We ran r2SCAN on CeGe2HfO8 [I-4m2, No. 119] and found that its average volume per atom is 12.5 A^3/atom.
We ran r2SCAN+U on o-erbium manganite and found that its average volume per atom is 11.1 A^3/atom. As measured, ErMnO3 (P63cm) has a volume of 12.32 Å³/atom (293 K, diffraction).